Formula & Symmetry & Functional & Theoretical energy band gap [eV] & measured \\
\hline
SnSiO₄ & #1 & DFT (PBEsol) & 3.18 & - \\
Sc₄RhIn & #123 & HSE06 hybrid DFT & 0.00 & - \\
high-pressure hexagonal dilithium carbonate & - & HSE06 hybrid DFT & 5.82 & Li2CO3 (C2/c): optical gap = 7.5 eV (roughly, between 7.1 and 7.6 eV by the onset's assumed shape, at 295 K, by reflection electron energy loss spectroscopy) \\
magnesium hafnate & #155 & mBJ & 5.66 & - \\